Simulation summary

crystal, space group, case, theory, remark, result, experiment
Cs2LiIrC6N6, "Fm-3m, cubic", "K dopant on a Cs site, 1 in 4", PBEsol, -, lattice constant a 10.67 Å; mean distance from the doped site to its 24 nearest neighbours 3.814 Å; change in volume per atom -0.303 %, -
GeSiO4, "Cmmm, orthorhombic", "neutral missing O atom (next to 1 Ge and 2 Si), under +1.6% of biaxial strain in the (001) plane ({001} on the underlying tetragonal axes), 24-atom cell", HSE06@PBE, -, calculated widest gap near the Fermi level 4.266 eV; calculated gap between filled and empty levels 4.266 eV, -
HfWCN, "P3m1, trigonal", "Zr dopant on a Hf site, 1 in 9", r2SCAN, -, density of states within about 0.4 eV of the Fermi level 0.372 states/eV per atom, -
B1 PbTe, -, "Sb dopant on a Pb site, 25% Sb", PBEsol+SOC, doubtful, net spin moment of the cell 0.000 μB; largest spin moment on one atom 0.000 μB, -
Na2Zn3Te4, "P-43m, cubic", "neutral missing Na atom (site 1 of 2), 36-atom cell", LDA, -, net spin moment of the cell 0.975 μB; largest spin moment on one atom 0.076 μB, -
RhCo, -, "thin (100)-oriented layer, about 8 Å thick ({0001} on the underlying hexagonal axes), with Ni for the outermost Co", r2SCAN, -, density of states within about 0.2 eV of the Fermi level 0.868 states/eV per atom; spin polarisation near the Fermi level -39.06 %; largest spin moment on one atom 2.191 μB, -
ScIn3O6, "R3, rhombohedral", "neutral Sc-on-In antisite (site 2 of 3), 30-atom cell", PBE, -, mean outward shift of the defect site's first shell of neighbours -0.059 Å; largest shift of a host atom 0.073 Å, -
HfTi2N3, I4/mmm, -, PET-OMat-S (machine-learned potential), -, elastic constant C44 116.0 GPa; Poisson's ratio (Hill average) 0.259; longitudinal speed of sound in a polycrystal 7.357 km/s; transverse speed of sound in a polycrystal 4.194 km/s; elastic Debye temperature 635.0 K, -
MoP2, C2/m, "(100) surface, 3.7 Å film", PBE, -, work function 4.56 eV, -
Nb3CN2, "P-6m2, hexagonal", "(11-20) surface plane, 6.0 Å film", PBE, -, surface energy 2.70 J/m², -
Bi2Sb2Se3Te3, Pm, "sheet, 1 layer", r2SCAN+D3(BJ), doubtful, ionization potential 5.28 eV, -
3R-MoS2, "R3m, rhombohedral", "two-dimensional (2D) nanosheet, 4 layers", non-SCC DFTB+LJ (tight binding), -, calculated band gap 1.61 eV, -
Hf4NbC3N2, "Imm2, orthorhombic", -, PBEsol, -, formation energy -1.36 eV per atom, -
hexagonal GaP, -, -, r2SCAN, -, calculated band gap 1.74 eV, "GaP (P63mc): band gap 2.19 eV (nanostructure, film, 10 K, photoluminescence excitation)"
arsenopyrite (FeAsS), -, "(001) surface plane, 5.3 Å film", PBEsol, doubtful, electron affinity 4.90 eV, -
ScAlN2, "R-3m, rhombohedral", "(10-10) surface plane, 3.5 Å film", PBE, -, ionization potential 4.37 eV, -
CaLa3Sn2, "P-3m1, trigonal", -, PET-MAD-S 1.6 (machine-learned potential), -, volume 31.5 Å³ per atom, -
layered LiTiO2, -, "(11-20) surface plane, 5.8 Å film", LDA, doubtful: it includes the strain energy of another functional's geometry, surface energy 2.13 J/m², -
fluorite-type SrCl2, "Fm-3m, cubic", "(111) surface plane, 4.0 Å film", PBE+D4, -, ionization potential 7.22 eV, -
Ti4GaAl3, "Cmmm, orthorhombic", "neutral missing Al atom (next to 3 Al, 1 Ga and 8 Ti), 32-atom cell, from the pure elements", PBEsol, -, formation energy 2.76 eV, -
FeB-type YNi, -, -, PBEsol, -, volume 19.4 Å³ per atom, volume 20.34 Å³/atom (diffraction)
Ru3Cu3Al2, "R-3m, rhombohedral", "neutral Ru-on-Al antisite, 32-atom cell, from the pure elements", LDA, -, formation energy 1.56 eV, -
HfSiO4, "P2_1/c, monoclinic", "(001) surface plane, 10.0 Å film", PBE, -, electron affinity 2.54 eV, -
TiGeSi, Fdd2, "Zr substituting for Ti, 25% Zr", LDA, -, density of states within about 0.4 eV of the Fermi level 0.359 states/eV per atom, -
FeTeS, Pmn21, "(100) surface, 3.6 Å film", AM05, doubtful, surface energy 0.81 J/m², -
Sb2SeTe2, "C2/m, monoclinic", "(010) surface plane, 6.3 Å film", PBE, -, electron affinity 4.07 eV, -
chalcopyrite ZnGeAs2, -, -, PBEsol, -, volume 22.4 Å³ per atom, volume 22.40 Å³/atom (diffraction)
ZnGeCSe, R3m, "(11-20) surface, 3.5 Å film", PET-OMAD-S (machine-learned potential), -, surface energy 0.51 J/m², -
MgCo2S4, Fd-3m, "I substituting for S, 1 in 16", LDA, -, calculated gap between filled and empty levels 0.000 eV, -
Si2CGe, R3m, "neutral Ge-on-C antisite (site 1 of 2), 32-atom cell, from the pure elements", LDA, -, formation energy 0.63 eV, -
MgCdZn3Se5, Imm2, "(100) surface, 8.2 Å film", BLYP, -, electron affinity 3.44 eV, -
Hf2Zr2CN3, "Imm2, orthorhombic", -, PBE, -, density of states within about 0.4 eV of the Fermi level 0.246 states/eV per atom, -